DFT results

Compound; Symmetry; System; Method; Result; lab value
IrMn2; Cmcm; -; r²SCAN; "shear modulus μ 101 GPa; modulus of elasticity 250 GPa"; -
calcite-type ScBO3; -; -; r2SCANh, of the electrons alone, at long wavelengths; "birefringence δ 0.077; refractive index n 1.856"; refractive index 1.872 (at 589 nm, greatest principal value, handbook value in mineralogists' notation)
PbCoGe; F-43m; -; r²SCAN; "ρ 10.01 g cm⁻³; E_compound − E_competing phases 413 meV atom⁻¹; cohesive energy (E_coh) 3.46 eV/atom; DOS at E_F 0.60 per eV per atom"; -
Re2V3Ge; P6_3/mmc; -; G₀W₀@r2SCAN; "hot-electron lifetime at 2 eV (G0W0) 7.5 fs; hot-electron inelastic mean free path at 2 eV calculated with G0W0 1.6 nm; hot-electron inelastic mean free path at 5 eV calculated with G0W0 0.5 nm; inelastic lifetime τ of 2 eV holes in the G0W0 approximation 6.2 fs; hole λ_inel (2 eV, G₀W₀) 1.4 nm"; -
tetragonal TlInSe2; I4/mcm; -; HSE; theoretical VBM–CBM gap 1.1 eV; band gap 1.1 eV
Cr4Mn5O12; P-1; -; r2SCAN+U; "ρ 4.90 g cm⁻³; E_compound − E_competing phases 13 meV atom⁻¹"; -
Ag2HgSiTe4; I-4; -; HSE; theoretical VBM–CBM gap 1.2 eV; -
LiVN2; Pna21; -; r²SCAN; bulk modulus B_0 87 GPa; -
Cs2CuCrS4; Fddd; -; r²SCAN; "minimum plasma frequency over polarization directions 0.48 eV; intermediate-to-maximum principal plasma frequency ratio 0.38; solar-weighted absorptance of a planar surface 82 %; light transmittance τ_v of a layer of thickness 10 nm under daylight illumination 68 %; plasmonic FOM (−Re ε/Im ε) at 633 nm 0.00; R at 633 nm 21 %"; -
TiScGe4; Amm2; (115) slab; r²SCAN; surface energy 1.2 J/m²; -
K3AuGe4; Pmmn; -; r²SCAN; "ρ 4.13 g cm⁻³; E_compound − E_competing phases -53 meV atom⁻¹; cohesive energy (E_coh) 3.00 eV/atom"; -
Cu2BaSb2; P4/nmm; (112) slab; r²SCAN; surface energy 0.5 J/m²; -
Cd2ZnSe3; Cc; -; HSE; ΔE_f -0.8 eV/atom; -
NbAs; Pnma; -; r²SCAN; phonon-limited resistivity at 300 K along the most conductive direction (r2SCAN, with any spin-orbit correction) 47.13 micro-ohm cm; -
Zn3TeS2; Cc; -; r²SCAN; theoretical VBM–CBM gap 2.0 eV; -
bixbyite Sc2O3; -; gap: HSE06, wavelength: 589, thickness: 500; r²SCAN; theoretical Kane energy E_P of the lowest direct interband transition 0.00 eV; -